Simulation summary

Q: What does RPBE give for rock-salt BaS in Fm-3m?
A: The bulk modulus is 37 GPa.
As measured, it has a bulk modulus of 55.1 GPa (powder, isothermal, pressure derivative assumed 5.5, static compression).

Q: What does MS2 give for B2 MgAg in Pm$\bar{3}$m?
A: The bulk modulus is 73 GPa.
Experiment gives it a bulk modulus of 66.2 GPa (single crystal, 250 K, adiabatic).

Task: estimate the revPBE result for rocksalt stannous telluride.
Answer: bulk modulus 37 GPa
As measured, SnTe (Fm-3m) has a bulk modulus of 43.5 GPa (cubic, 300 K).

Q: What does vdW-DF3-opt2 give for V$_{2}$GeC in P6$_{3}$/mmc?
A: The bulk modulus is 188 GPa.
When it is measured, the bulk modulus is 165 GPa (MAX phase).

Q: What does revPBE give for orthorhombic zinc monoantimonide in Pbca?
A: The bulk modulus is 43 GPa.
In experiments on ZnSb (Pbca), the bulk modulus is 54.8 GPa (roughly, at 300 K, from ultrasonic elastic constants).

Q: What does revPBE give for inverse spinel diiron nickel tetraoxide in Imma?
A: The bulk modulus is 163 GPa.
In experiments on NiFe2O4 (Fd-3m), the bulk modulus is 198.2 GPa (single crystal, from measured single-crystal elastic constants).

Q: What does DFT (PBEsol) give for Cr2GeC MAX phase in P63/mmc?
A: The bulk modulus is 208 GPa.
As measured, it has a bulk modulus of 169 GPa (anvil cell compression).

Q: What does r²SCAN+D3, Reuss's bound, as under hydrostatic pressure give for barium zinc fluoride in Cmc2$_{1}$?
A: The bulk modulus is 58 GPa.

Q: What does revPBE+D3 give for crocoite (lead(II) chromate) (remark: D3 may have made this false)?
A: The bulk modulus is 32 GPa.
Experiment gives PbCrO4 (P21/c) a bulk modulus of 57 GPa (powder, 295 K, X-ray diffraction in a diamond cell).

Task: estimate the r²SCAN+D3 result for gold in Fm$\bar{3}$m.
Answer: bulk modulus 166 GPa
In experiments on it, the bulk modulus is 180 GPa (fcc).

Task: estimate the revTPSS result for Bi2Ge3O9 in P63/m.
Answer: bulk modulus 44 GPa

Q: What does rVV10 give for gamma titanium monoaluminide?
A: The bulk modulus is 117 GPa.
Experiment gives TiAl (γ, P4/mmm) a bulk modulus of 110 GPa (298 K).

Q: What does PBE, Reuss's bound, as under hydrostatic pressure give for TmPO4 in I41/amd?
A: The bulk modulus is 137 GPa.
Experiment gives TmPO4 (I41/amd) a bulk modulus of 144 GPa (zircon, 300 K, high-pressure XRD).

Task: estimate the PET-MAD, Reuss's bound at 300 K, on a structure that the potential relaxed and DFT didn't result for CaSnSiO$_{5}$ in C2/c.
Answer: bulk modulus 111 GPa

Task: estimate the AM05 result for rubidium tetrachlorocuprate(II) in Cmce.
Answer: bulk modulus 13 GPa

Q: What does AM05, Reuss's bound, as under hydrostatic pressure give for O'3-NaNiO2 in C2/m?
A: The bulk modulus is 107 GPa.
Measurements on it find a bulk modulus of 119.6 GPa (monoclinic Jahn-Teller distorted layered, 290 K, high-pressure neutron powder diffraction).

Q: What does PET-OMat, Reuss's bound at 300 K, on a structure that the potential relaxed and DFT didn't give for galena (lead monosulfide)?
A: The bulk modulus is 45 GPa.
Experiment gives it a bulk modulus of 52.88 GPa (galena, 298 K).

Task: estimate the BLYP result for inverse spinel magnesium ferrite in Imma.
Answer: bulk modulus 148 GPa
In the lab, MgFe2O4 (alloy, Fd-3m) shows a bulk modulus of 176.3 GPa (ultrasonics at 300 MPa).

Q: What does PBE+D3, Reuss's bound, as under hydrostatic pressure give for 2H-molybdenum(IV) selenide in P6$_{3}$/mmc?
A: The bulk modulus is 47 GPa.
Experiment gives MoSe2 (P63/mmc) a bulk modulus of 45.7 GPa.

Q: What does revTPSS give for cubic tantalum(IV) carbide?
A: The bulk modulus is 341 GPa.
Measurements on it find a bulk modulus of 330 GPa.

Q: What does r²SCAN+D3 give for post-perovskite CaPtO$_{3}$?
A: The bulk modulus is 175 GPa.

Q: What does vdW-DF3-opt2 give for phenakite (beryllium orthosilicate)?
A: The bulk modulus is 182 GPa.
Experimentally, it has a bulk modulus of 201 GPa (phenakite, single crystal, isothermal, single-crystal XRD compression).

Q: What does BEEF-vdW give for dimolybdenum nitride in I4$_{1}$/amd?
A: The bulk modulus is 292 GPa.
Experiment gives Mo2N (phase not stated) a bulk modulus of 301 GPa.

Q: What does r²SCAN+rVV10 give for dreyerite (bismuth vanadium tetraoxide)?
A: The bulk modulus is 130 GPa.
Experiment gives BiVO4 (C2/c) a bulk modulus of 150 GPa.

Task: estimate the LAK result for ruthenia in Pa$\bar{3}$.
Answer: bulk modulus 258 GPa
As measured, it has a bulk modulus of 399 GPa (cubic Pa-3).

Q: What does BLYP give for corundum-type divanadium trioxide in R$\bar{3}$c?
A: The bulk modulus is 194 GPa.
In the lab, it shows a bulk modulus of 175 GPa (karelianite, isothermal, high-pressure XRD).

Task: estimate the MS2 result for Cs$_{2}$W$_{3}$O$_{9}$(TeO$_{3}$) in P6$_{3}$.
Answer: bulk modulus 53 GPa

Q: What does revPBE, Reuss's bound, as under hydrostatic pressure give for lithium azide in C2/m?
A: The bulk modulus is 26 GPa.
Experiment gives it a bulk modulus of 19.1 GPa (equation of state).

Task: estimate the B3LYP result for gamma-copper monobromide in F$\bar{4}$3m.
Answer: bulk modulus 36 GPa
Experiment gives it a bulk modulus of 39 GPa (zincblende).

Q: What does rVV10 give for Nb$_{2}$CAs MAX phase?
A: The bulk modulus is 193 GPa.
Experimentally, it has a bulk modulus of 224 GPa (MAX phase).

Q: What does HSE06 hybrid DFT give for B3 beryllium telluride?
A: The bulk modulus is 60 GPa.
In experiments on it, the bulk modulus is 66.8 GPa.

Task: estimate the revTPSS result for rocksalt lanthanum monotelluride in Fm$\bar{3}$m.
Answer: bulk modulus 59 GPa
In the lab, it shows a bulk modulus of 60.6 GPa.